Within PET-OMat-S (machine-learned potential), the Mo-Co-Ni compound MoCoNi in #156 is found to have a stiffness matrix element C44 of 78.39 GPa, a Poisson's ratio (Hill) of 0.378, a longitudinal wave speed c_L in a polycrystal of 5.290 km s⁻¹, a polycrystalline shear wave velocity of 2.344 km s⁻¹ and an elastic Debye temperature θ_D of 338.5 K.
PbWSi₂O₈ in #6 was studied in r2SCAN, where its hole conductivity effective mass (directional harmonic mean) equals 0.833 m_0.
SiGe₃N₄O₂ in #1 (+1.6% [010] uniaxial strain) was studied in PBE, where its effective mass of electrons equals 0.37 m_0.
Within EAM (force field), Fe7Pt8Pd in Cmmm is found to have a minimum optical phonon frequency ω_min at the Γ point (imaginary modes negative) of 49.45 1/cm.
Experiment gives unstrained FeB (Pnma) an ordered moment of 1.1 μB (for Fe, 4 K, magnetisation). the iron boride FeB in #62 (+2.4% [010] uniaxial strain) was studied in WC, where its density of states within about 0.2 eV of the Fermi energy equals 0.809 states/eV per atom, its spin polarization P close to the Fermi level equals -78.98 % and its maximum local spin moment equals 1.147 μB.
the magnesium tin oxide MgSn₃O₄ in #99 was studied in MACE-MPA-0+D3(BJ) (machine-learned potential) (remark: doubtful: the cell is unstable against strain in DFT), where its Hill-averaged shear modulus G_H equals 18.26 GPa, its E_Hill equals 48.64 GPa, its stiffness matrix element C11 equals 102.6 GPa, its stiffness matrix element C12 equals 85.12 GPa, its stiffness matrix element C13 equals 26.34 GPa and its stiffness matrix element C33 equals 41.27 GPa.
the tungsten tin telluride WSnTe₄ in #156 (at 1.5 GPa) was studied in LDA (remark: doubtful: the result may have an error that comes from the set-up or the analysis), where its density of states within about 0.2 eV of the Fermi energy equals 0.554 states/eV per atom.
Within PBEsol, CdHgS2 in P3m1 (+2% uniaxial strain along [0001]) is found to have a minimum optical phonon frequency ω_min at the Γ point (imaginary modes negative) of 33.64 1/cm.
Within vdW-DF-cx, Sc4InYN6 in Cm is found to have an effective mass of electrons of 0.30 m_0.
Mo₂S₃Se in #156 was studied in PBE+D3(BJ), where its calculated E_g (direct) equals 1.306 eV.
When unstrained NiGe (Pnma) is measured, the volume is 13.40 Å³/atom (diffraction). MnP-type NiGe (-0.8% equibiaxial strain in (010)) was studied in PET-OMAD-S (machine-learned potential), where its mean atomic volume equals 13 Å^3/atom.
Experiment gives SrHfO3 (Pnma) a Young's modulus of 219.8 GPa (polycrystal). Experiment gives SrHfO3 (orthorhombic perovskite, Pnma) a shear modulus of 87.9 GPa (ceramic, 298 K, 91% dense, ultrasonic pulse-echo). Within PET-MAD-S 1.6+D3(BJ) (machine-learned potential), cubic SrHfO3 in Pm-3m is found to have a Hill-averaged shear modulus G_H of 108.2 GPa, an E_Hill of 267.7 GPa, a stiffness matrix element C11 of 371.5 GPa, a stiffness matrix element C12 of 68.70 GPa, a stiffness matrix element C44 of 86.17 GPa and a Poisson's ratio (Hill) of 0.237.